DFT results

[PET-OMat-S (machine-learned potential)] trigonal Ga3PSb2 (P3m1, No. 156), +3% shear strain between [0001] and [11-20]: energy relative to the unstrained cell = 1.929 meV/atom, shear stress = 0.787 GPa
[HSE06 hybrid DFT] CsRbNa2S2 (P4mm): formation energy = -1.14 eV per atom
[r2SCAN meta-GGA] trigonal Pb4Cd2Se5Te (P-3m1, No. 164), +1.5% biaxial strain in the (0001) plane: lowest optical phonon at the zone centre (negative if imaginary) = 22.50 cm⁻¹
[GGA-PBEsol] La3LuS6 (P3m1): electron effective mass = 0.76 electron masses
[r2SCAN meta-GGA] BaCdPt2Al (I-4m2): lowest optical phonon at the zone centre (negative if imaginary) = 62.16 cm⁻¹
[r2SCAN+D3(BJ)-ATM] rhombohedral Y2ZnGeO6 (R3, No. 146): static dielectric constant = 18.2
[HSE06 hybrid DFT] orthorhombic SrGeSn2O6 (Imm2, No. 44): volume = 13.3 Å³ per atom
[HSE06 hybrid DFT] monoclinic Ba2HgSOBr2 (Cm, No. 8) (remark: doubtful: the cell and its end members may not have kept one structure): energy of mixing from Ba2HgO2Br2 and Ba2HgS2Br2 in the C2/m structure = 44.65 meV/atom
[HISS+SOC] orthorhombic SnCd2Te3 (Ama2, No. 40): volume = 28.9 Å³ per atom
[GGA-PBEsol] monoclinic HfSn2GeO8 (P2/m, No. 10): electron effective mass = 0.25 electron masses
[WC] trigonal La2N (P-3m1, No. 164): volume = 25.2 Å³ per atom
[GGA-PBEsol] reidite (zirconium orthosilicate), +2.4% biaxial strain in the (001) plane, other dimensions held (remark: without LO-TO splitting): highest zone-center phonon = 807 cm⁻¹; vs experiment: unstrained ZrSiO4 (I41/a): highest zone-centre phonon 887 cm⁻¹ (298 K, Raman)